Experiment gives W2As3 (C2/m) a = 13.322, b = 3.277, c = 9.593 Å (295 K, powder XRD, on the paper's own axes).
Q: What does GGA-PBEsol give for W2As3 (C2/m)?
A: The a-axis lattice constant is 13.31 Å, the b-axis lattice constant is 3.258 Å and the unit-cell edge length c is 9.570 Å.

Task: estimate the GGA-PBEsol result for the (11-20) surface of InGa4Sb5 (R3m) (4.4 Å film).
Answer: ionisation energy 4.83 eV

Q: What does GGA-PBEsol give for Be4TiV (F-43m)?
A: The elastic stiffness c44 is 106.6 GPa and the largest on-site spin moment is 1.293 Bohr magnetons.

Q: What does GGA-PBE give for BaHfFe2Si2 (P4mm)?
A: The density of states within about 0.4 eV of the Fermi energy is 0.762 states/eV per atom.

Q: What does GFN1-xTB (tight binding) give for NbW3Se8 (Pmm2)?
A: The density of states within about 0.4 eV of the Fermi energy is 0.302 states/eV per atom, the polycrystalline shear modulus in the Voigt-Reuss-Hill approximation is 32.98 GPa, the E_Hill is 82.13 GPa, the Γ-point frequency of the computational cell's topmost phonon branch is 303.1 cm^-1 and the Poisson's ratio νH in the Hill approximation is 0.245.

Task: estimate the RPBE result for ZnCd3S3Se (Amm2) (remark: doubtful: it includes the strain energy of another functional's geometry).
Answer: enthalpy of mixing ΔH_mix from the Amm2 end members Zn4S3Se and Cd4S3Se 6.659 meV/atom

Task: estimate the r²SCAN result for NbWS2Se2 (P-6m2) (remark: doubtful).
Answer: density of states within about 0.4 eV of the Fermi energy 0.404 states/eV per atom

Q: What does GGA-PBEsol give for the (100) surface of KAuS (Cmcm) (15.7 Å film)?
A: The electron affinity is 2.48 eV.

Q: What does PET-OMat-S (machine-learned potential) give for a neutral interstitial Cu atom (Cu_i) in cubic InAs (F-43m) (32-atom cell, In-rich)?
A: The formation energy E_f is 1.09 eV.

Experimentally, Cd0.75Hg0.25Te (alloy, F-43m) has an optical gap of 1.15 eV (film, electrodeposited as x = 0.72, annealed at 300 C with Hg loss, optical absorption).
Q: What does GGA-PBE give for ordered Cd0.75Hg0.25Te (P-43m)?
A: The computed energy band gap is 0.34 eV.

Task: estimate the GGA-PBEsol result for ordered In0.5Al0.5As (P-3m1).
Answer: E_form -0.12 eV per atom

Q: What does GGA-PBE give for the (001) facet of ReSTe (F-43m) (5.1 Å film)?
A: The E_surf is 0.50 J/m².

Experimentally, InBi (P4/nmm) has a volume of 29.88 Å³/atom (diffraction).
Q: What does SevenNet-l3i5 (machine-learned potential) give for InBi (P4/nmm)?
A: The volume is 31.4 Å3/atom.

Q: What does GGA-PBEsol give for Cd2AsBr (P3m1) (remark: without LO-TO splitting)?
A: The maximum zone-center phonon frequency (no LO-TO splitting) is 151 cm^-1.

Task: estimate the PBE+D3(BJ) result for a 2D sheet of SiSSe (P3m1) (2 layers).
Answer: hole conductivity effective mass (directional harmonic mean) 0.402 m_e

Task: estimate the GGA-PBE result for the (11-20) facet of Pb5S3SeTe (R3m) (4.3 Å film).
Answer: ionisation energy 4.72 eV

Task: estimate the rSCAN result for neutral antisite Ga on the Al sublattice (GaAl) in Sc2Ga2AlN5 (R-3m) (40-atom cell, from the pure elements) (remark: doubtful: it includes the strain energy of another functional's geometry).
Answer: formation energy E_f 2.46 eV

Q: What does HSE06@PBE give for TlBiSeTe (R3m)?
A: The computed minimum direct band gap is 0.398 eV.

Task: estimate the LDA result for the (110) facet of ordered PbS0.5Se0.5 (P4/mmm) (8.9 Å film).
Answer: E_surf 0.38 J/m²

Task: estimate the GGA-PBEsol result for a neutral interstitial H atom (H_i) in Se (P3_121) (27-atom cell, from the pure elements) (remark: doubtful).
Answer: formation energy E_f 0.91 eV

Q: What does PBE+D3(BJ) give for the (001) surface of rock-salt AlAs (Fm-3m) (10.6 Å film)?
A: The electron work function is 4.75 eV.

Task: estimate the SevenNet-0 (machine-learned potential) result for Ce substituting for Y in YRu2Si2 (I4/mmm) (1 in 5).
Answer: ΔE_sub 0.14 eV

When undoped GaP (sphalerite, F-43m) is measured, the band gap is 2.24 eV (298 K).
Q: What does PBE0 give for substitutional Hg on the Ga site (HgGa) in GaP (P3m1) (1 in 18)?
A: The computed largest gap near EF is 1.665 eV, the computed HOMO-LUMO gap is 0.644 eV, the total magnetic moment per cell is 1 Bohr magnetons and the largest on-site spin moment is 0.067 Bohr magnetons.

Experimentally, NiMn (Pm-3m) has a = 2.97 Å (β, cubic, powder, precipitate isolated from aged Fe-Ni-Mn martensite, X-ray diffraction).
Q: What does GGA-PBEsol give for B2 NiMn (Pm-3m)?
A: The a-axis lattice constant is 2.874 Å, the volumetric mass density is 7.950 g/cm3, the mean distance to the closest neighbouring atom is 2.489 Å and the closest atom–atom distance is 2.489 Å.

Task: estimate the PW91 result for substitutional N on the C site (NC) (site 1 of 2) in Si5C3Ge2 (I-4m2) (16.7% N).
Answer: density of states within about 0.4 eV of the Fermi energy 0.218 states/eV per atom

Task: estimate the GGA-PBEsol result for a neutral interstitial B atom (B_i) in ZrTi2N3 (P-3m1) (24-atom cell).
Answer: density of states within about 0.4 eV of the Fermi energy 0.370 states/eV per atom

In experiments on bulk ZnS (β, F-43m), the band gap is 3.6 eV (0 K).
Task: estimate the HSE06+D3(BJ) result for the (110) facet of sphalerite (ZnS) (3.8 Å film).
Answer: computed energy band gap 3.99 eV

Q: What does GGA-PBE give for the (100) facet of ordered Ge0.5Si0.5O2 (P-42_1m) (8.7 Å film)?
A: The ionisation energy is 8.34 eV.

Q: What does r2SCAN+rVV10 give for Hf4ZrSe10 (C2/m) (remark: doubtful)?
A: The effective mass of electrons is 0.51 m_e.

Q: What does GGA-PBE give for CrB4 (Immm) (remark: doubtful: it includes the strain energy of another functional's geometry)?
A: The E_form is -0.29 eV per atom.

Task: estimate the PBE0@PBE result for a 2D sheet of InS (P6_3/mmc) (4 layers).
Answer: ionisation energy 6.66 eV

Task: estimate the GGA-PBE result for B1 ZrN.
Answer: density of states within about 0.4 eV of the Fermi energy 0.339 states/eV per atom